Task: estimate the r²SCAN result for ScSbO4 [Cmmm] (remark: without LO-TO splitting).
Answer: top zone-centre optical mode 772 cm⁻¹

Task: estimate the PBEsol result for ZrCoAs [F-43m] (+2.4% biaxial strain in the (001) plane) (remark: without LO-TO splitting).
Answer: top zone-centre optical mode 254 cm⁻¹

Q: What does PBEsol give for ScPdSn [F-43m] (remark: without LO-TO splitting)?
A: The top zone-centre optical mode is 209 cm⁻¹.

Task: estimate the PBEsol result for SrPdBi2O6 [R3] (remark: without LO-TO splitting).
Answer: top zone-centre optical mode 604 cm⁻¹

Task: estimate the PET-OMAD-S (machine-learned potential) result for cubic TiS2 [Fd-3m] (remark: without LO-TO splitting).
Answer: top zone-centre optical mode 366 cm⁻¹

Q: What does MACE-MPA-0 (machine-learned potential) give for SrMgZnAl [F-43m] (pressurized to 1.5 GPa) (remark: without LO-TO splitting)?
A: The top zone-centre optical mode is 221 cm⁻¹.

Task: estimate the PBEsol result for Co$_{2}$AlGe [P4/mmm] (cell parameters taken from Co$_{2}$AlSi) (remark: without LO-TO splitting).
Answer: top zone-centre optical mode 396 cm⁻¹

In the lab, GaAs (P63mc) shows a highest zone-centre phonon of 267 cm⁻¹ (nanostructure, Raman scattering at room temperature).
Task: estimate the bond-order (force field) result for wurtzite GaAs (under +6.75% shear between [0001] and [11-20]) (remark: without LO-TO splitting).
Answer: top zone-centre optical mode 309 cm⁻¹

When IrBiS (P213) is measured, the highest zone-centre phonon is 328.8 cm⁻¹ (single crystal, 295 K, Raman).
Q: What does PBEsol give for changchengite (IrBiS) (remark: without LO-TO splitting)?
A: The top zone-centre optical mode is 330 cm⁻¹.

Task: estimate the HSE06 result for ScRhAu$_{2}$ [P4/mmm] (uniaxial strain ε = -3% along [110]) (remark: without LO-TO splitting).
Answer: top zone-centre optical mode 222 cm⁻¹

Q: What does PBEsol give for rhombohedral RbLi2SbBr6 [R-3, rhombohedral] (remark: without LO-TO splitting)?
A: The top zone-centre optical mode is 269 cm⁻¹.

Task: estimate the PBEsol result for hexagonal PtSn (-1.5% equibiaxial strain in (0001)) (remark: without LO-TO splitting).
Answer: top zone-centre optical mode 187 cm⁻¹

Q: What does PBEsol give for ScPdIn$_{5}$ [P4/mmm] (remark: without LO-TO splitting)?
A: The top zone-centre optical mode is 189 cm⁻¹.

Task: estimate the SevenNet-l3i5 (machine-learned potential) result for MgSnZn$_{3}$O$_{5}$ [Imm2] (remark: without LO-TO splitting).
Answer: top zone-centre optical mode 530 cm⁻¹

Q: What does PBEsol give for GaAlP2 [P-4m2] (at 4.5 GPa) (remark: without LO-TO splitting)?
A: The top zone-centre optical mode is 462 cm⁻¹.

Task: estimate the r2SCAN+D3(BJ) result for NbW$_{2}$S$_{4}$Te$_{2}$ [Cm] (pressurized to 4.5 GPa) (remark: without LO-TO splitting).
Answer: top zone-centre optical mode 408 cm⁻¹

Q: What does r2SCAN+D4 give for BaCdO2 [Pnma] (on the lattice of SrCdO2) (remark: without LO-TO splitting)?
A: The top zone-centre optical mode is 560 cm⁻¹.

Q: What does PET-OMat-S (machine-learned potential) give for ordered CsNa$_{0.5}$Li$_{0.5}$S [P-4m2] (remark: without LO-TO splitting)?
A: The top zone-centre optical mode is 281 cm⁻¹.

Task: estimate the r2SCAN+D4 result for Cs$_{2}$SI$_{4}$ [I4/mmm] (remark: without LO-TO splitting).
Answer: top zone-centre optical mode 182 cm⁻¹

Q: What does PBEsol give for In$_{4}$HgSeTe$_{2}$ [P2/m] (pressurized to 1 GPa) (remark: without LO-TO splitting)?
A: The top zone-centre optical mode is 132 cm⁻¹.

Task: estimate the GAM result for Rb2AuI [R-3m] (remark: without LO-TO splitting).
Answer: top zone-centre optical mode 80 cm⁻¹

Task: estimate the rVV10 result for TiMoS$_{4}$ [R3m] (remark: without LO-TO splitting).
Answer: top zone-centre optical mode 423 cm⁻¹

Task: estimate the HSE06 result for BaSiN$_{2}$ [I-42d] (under biaxial strain of +2.4% in the (110) plane, other dimensions fixed) (remark: without LO-TO splitting).
Answer: top zone-centre optical mode 962 cm⁻¹

Task: estimate the SevenNet-l3i5 (machine-learned potential) result for Sr$_{3}$Ga$_{2}$SnGe [Imm2] (remark: without LO-TO splitting).
Answer: top zone-centre optical mode 209 cm⁻¹

Task: estimate the PET-OMAD-S (machine-learned potential) result for HfTiZn [P4/nmm] (remark: without LO-TO splitting).
Answer: top zone-centre optical mode 261 cm⁻¹

Task: estimate the PBEsol result for ZnInGaGeN$_{4}$ [Pm] (cell parameters taken from ZnInGaSnN$_{4}$) (remark: without LO-TO splitting).
Answer: top zone-centre optical mode 660 cm⁻¹

Task: estimate the PBEsol result for RuRhCdSn [F-43m] (cell parameters taken from RuRhZnSn) (remark: without LO-TO splitting).
Answer: top zone-centre optical mode 237 cm⁻¹

Task: estimate the PBEsol result for Mg$_{2}$HfIn [P4/mmm] (remark: without LO-TO splitting).
Answer: top zone-centre optical mode 277 cm⁻¹

Q: What does HSE06 give for Cu2STe [P-4m2] (remark: without LO-TO splitting)?
A: The top zone-centre optical mode is 331 cm⁻¹.

Q: What does LDA give for MoV [Pm-3m] (remark: without LO-TO splitting)?
A: The top zone-centre optical mode is 304 cm⁻¹.

Q: What does r²SCAN give for ordered Hg$_{0.75}$Zn$_{0.25}$Te [Amm2] (pressurized to 4 GPa) (remark: without LO-TO splitting)?
A: The top zone-centre optical mode is 186 cm⁻¹.

Task: estimate the PBEsol result for Co$_{2}$SiGe$_{2}$ [P-3m1] (remark: without LO-TO splitting).
Answer: top zone-centre optical mode 334 cm⁻¹